Ba5Nb4O15 [P-3m1], (01-13) surface by DFT (r2SCAN) -> γ<sub>surf</sub> 0.85 J/m²
monoclinic Ta<sub>6</sub>S by DFT (r2SCAN) -> average volume per atom 17.5 Å³ per atom; vs observed: volume = 17.44 Å³/atom (diffraction)
clinopyroxene CaZnGe2O6 [C2/c] by DFT (r2SCAN) -> magnetic moment 0.00 Bohr magnetons per atom
triclinic Cu<sub>5</sub>Au<sub>4</sub>Al [#2] by r2SCAN+rVV10 -> average volume per atom 14.0 Å³ per atom
tetragonal ScZr<sub>2</sub>Sb(101) surface [#82] by r2SCAN+rVV10 -> γ<sub>surf</sub> 1.58 J/m²
selenospinel CuRh<sub>2</sub>Se<sub>4</sub> by r2SCAN+rVV10 -> average volume per atom 19.3 Å³ per atom
Ni7B3 [P63mc], interstitial Be by DFT (r2SCAN) -> M<sub>tot</sub>(host cell + one Be atom) − M<sub>tot</sub>(host cell) 0.00 μ_B
monoclinic Na<sub>7</sub>Al<sub>2</sub>Sb<sub>5</sub> [#11], neutral vacancy on the Al sublattice (V<sub>Al</sub>), at the Al-rich extreme by r2SCAN+rVV10 -> formation energy E<sub>f</sub> 1.83 eV
triclinic Ti<sub>7</sub>Nb<sub>8</sub>SnC<sub>16</sub> [#2] by DFT (r2SCAN) -> average volume per atom 10.9 Å³ per atom
orthorhombic CaSn<sub>2</sub>O<sub>3</sub> [#62] by G0W0 with spin-orbit coupling -> calculated electronic band gap 2.71 eV
Sc3VO6 [R-3] by DFT (r2SCAN) -> average volume per atom 11.5 Å³ per atom
orthorhombic ZrMoSi [#62] by DFT (LDA) -> formation energy per atom -0.77 eV atom⁻¹
monoclinic InGaTe<sub>3</sub> [#9] by DFT (r2SCAN) -> compression modulus 24 GPa
orthorhombic K<sub>4</sub>Sn<sub>3</sub>Se<sub>8</sub> [#68] by hybrid DFT (HSE06) -> calculated electronic band gap 2.42 eV
YAu [Cmcm] by DFT (r2SCAN) -> density 9.98 g/cm3, energy above the convex hull of competing phases -91 meV atom⁻¹, E<sub>coh</sub> per atom 4.72 eV atom⁻¹, density of states at the Fermi level 0.72 per eV per atom
orthorhombic UReB<sub>4</sub>(041) surface [#55] by r2SCAN+rVV10 -> work function φ 4.03 eV
tetragonal CuGa<sub>3</sub>As<sub>2</sub>Te<sub>2</sub> [#115] by a search for surface states (r2SCAN) (remark: a narrow gap among heavy atoms, without spin-orbit coupling) -> calculated surface E<sub>g</sub> with a semi-local functional 0.32 eV
LaVN3 [P1] by DFT (r2SCAN) -> density 5.98 g/cm3, energy above the convex hull of competing phases 52 meV atom⁻¹, E<sub>coh</sub> per atom 5.85 eV atom⁻¹
tetragonal barium tetrafluorostannate, element: F by r2SCAN-L -> average nuclear shielding constant of fluorine-19 180 ppm, range of ¹⁹F NMR shieldings across sites 89 ppm
tetragonal MnRhAl<sub>2</sub> [#123] by DFT (r2SCAN) -> minimum swap energy ΔE<sub>swap</sub> over pairs of unlike atoms 0.22 eV
cubic Mg<sub>2</sub>CuZn [#225] by DFT (r2SCAN) -> magnetic moment 0.00 Bohr magnetons per atom
ErPd3Zn2 [P63/mmc] by DFT (r2SCAN) -> formation energy per atom -0.76 eV atom⁻¹
cubic DyPd2Sn [Fm-3m, no. 225] by DFT (r2SCAN) -> density 10.74 g/cm3, energy above the convex hull of competing phases 15 meV atom⁻¹, density of states at the Fermi level 0.46 per eV per atom
tetragonal NaCuO [#139], neutral vacancy on the O sublattice (V<sub>O</sub>), at the O-rich extreme by DFT (r2SCAN) -> formation energy E<sub>f</sub> 4.33 eV